{"formula": "KRbBr2F2", "sg": "I4mm", "xc": "HSE12s", "calculated energy band gap [eV]": 3.5}
{"formula": "indium monotelluride (InTe)", "sg": "Fm-3m", "case": "-3% uniaxial deformation along [111], cell otherwise fixed", "xc": "HSE06", "calculated energy band gap [eV]": 0.0, "experimental value": "unstrained InTe (I4/mcm): band gap 0.22 eV (polycrystal, optical absorption)"}
{"formula": "zinc tin phosphide (ZnSnP2)", "sg": "P-4m2", "xc": "LC-ωPBE", "calculated energy band gap [eV]": 5.7, "experimental value": "ZnSnP2 (chalcopyrite, I-42d): band gap 1.45 eV"}
{"formula": "Fe2Co3Sn", "sg": "P-3m1", "case": "cell parameters taken from Fe2Co3Ge", "xc": "rSCAN", "calculated energy band gap [eV]": 0.0}
{"formula": "AlB7N8", "sg": "P3m1", "case": "biaxial ε∥ = +1%, (0001) plane", "xc": "HSE06", "calculated energy band gap [eV]": 4.9}
{"formula": "iron disilicide (FeSi2)", "sg": "P4/mmm", "case": "+1% axial strain in the [001] direction", "xc": "HSEsol", "calculated energy band gap [eV]": 0.0, "experimental value": "unstrained FeSi2 (orthorhombic β, Cmce): band gap 0.85 eV (298 K, direct)"}
{"formula": "InGaTe3", "sg": "Cmc2_1", "case": "+4.5% axial strain in the [100] direction", "xc": "HSE06+D3(BJ)", "calculated energy band gap [eV]": 0.7}
{"formula": "InAl2B2N5", "sg": "Imm2", "case": "+3% uniaxial deformation along [001], cell otherwise fixed", "xc": "HSE06", "calculated energy band gap [eV]": 3.2}
{"formula": "Tl2CdGeS4", "sg": "I-42m", "xc": "TPSSh", "calculated energy band gap [eV]": 1.6}
{"formula": "AgGe2P3", "sg": "Cm", "xc": "r²SCAN", "calculated energy band gap [eV]": 0.0}
{"formula": "Ir5CuAl4", "sg": "P4/mmm", "case": "cell parameters taken from Ni5CuAl4", "xc": "HSEsol", "calculated energy band gap [eV]": 0.0}
{"formula": "Mo3W", "sg": "Pm-3n", "case": "cell parameters taken from Ta3W", "xc": "PBEsol+DMFT", "calculated energy band gap [eV]": 0.0}